DFT results

SrCu in P63/mmc / rev-vdW-DF2 / volume per atom 30.5 Å^3/atom
Sn4Sr3BaO12 in Pm, #6 / r2SCAN / modulus of rigidity 81 GPa / E 208 GPa
chalcopyrite zinc silicon arsenide / HSE06 / computed smallest valence-to-conduction band separation at the same k-point 1.74 eV / computed band gap in the presence of spin-orbit coupling 1.67 eV [lab value: smallest direct gap 2.12 eV (300 K, reflectance spectra), band gap 1.7 eV]
Hf4BaN6 in Cmcm, #63 / r2SCAN / volume per atom 13.5 Å^3/atom
CaTi2O4 in Cmcm, (131) surface / PBEsol / γ_surf 1.20 J m-2
Ag2HgSnSe2S2 in C2 / HSE06 / heat of formation -0.33 eV atom⁻¹
samarium orthoantimonate in P21/c, #14 / HSE06 (remark: 4f levels left out) / computed energy gap 4.20 eV
SnCu3 in Pmmn, #59 / optB88-vdW / D_calc 8.71 g/cm3 / Fermi-level density of states 0.27 per eV per atom [lab value: density 8.9 g/cm³ (orthorhombic Cu3Ti type)]
HfAl2O5 in Cmcm, #63, face: (0 1 0) / r2SCAN / proportion of the equilibrium crystal habit covered by {010} faces 1 %
MoUC2(102) surface in Pnma, #62 / r2SCAN / H adsorption energy (r2SCAN) -0.64 eV / *OH adsorption energy ΔE from r2SCAN -1.983 eV / E_ads(H) − E_ads(OH) (r²SCAN) 1.34 eV
Hf6P2N in C2/m, #12 / r2SCAN / D_calc 12.45 g/cm3 / energy above the convex hull of competing phases 19 meV per atom / cohesion energy 6.70 eV atom⁻¹ / Fermi-level density of states 0.43 per eV per atom
GaCdBa3 in Cmcm, #63 / r2SCAN+rVV10 / D_calc 4.89 g/cm3 / energy above the convex hull of competing phases 28 meV per atom / cohesion energy 2.53 eV atom⁻¹ / Fermi-level density of states 0.63 per eV per atom
Fe2Na2Ge2N in C2/m, #12 / r2SCAN / net magnetization 0.00 μ_B/atom
Tm4Li3Te8(10-11) surface in P-3m1, #164 / r2SCAN+rVV10 / γ_surf 0.52 J m-2
AlNi6W in P4/mmm, #123 / r2SCAN / heat of formation -0.23 eV atom⁻¹
Y3Pd4Ga7 in C2/m, no spin / r2SCAN+rVV10 / computed energy gap 0.00 eV
ScGeO(201) surface in P4/nmm, #129 / r2SCAN / E_vac − EF 3.65 eV
layered perovskite In2La2BaO7(110) surface / r2SCAN / γ_surf 1.15 J m-2
Ti6N5(010) surface in C2/m, #12 / r2SCAN / E_vac − EF 2.85 eV
WGa7Cu8O16 in P1, #1 / HSE06 / computed energy gap 0.00 eV
Rh2Ru in Amm2, #38 / r2SCAN / heat of formation 0.02 eV atom⁻¹
Sr16Nb7SbO24N8 in Amm2 / r2SCAN / D_calc 5.35 g/cm3 / energy above the convex hull of competing phases 15 meV per atom / cohesion energy 5.87 eV atom⁻¹
chalcopyrite copper gallium telluride / r2SCAN / r2SCAN-calculated ε_inf 11.46 [lab value: electronic permittivity 8 (298 K, from refractive index squared)]
HgMgSi2P4 in I-4, #82 / the study of doping limits (r2SCAN+rVV10, against HSE06's band edges) / n-type dopability limit below the conduction-band minimum (CBM) 0.19 eV / p-type Fermi level limit above Ev 0.55 eV / lower of the n-type and p-type doping limits 0.19 eV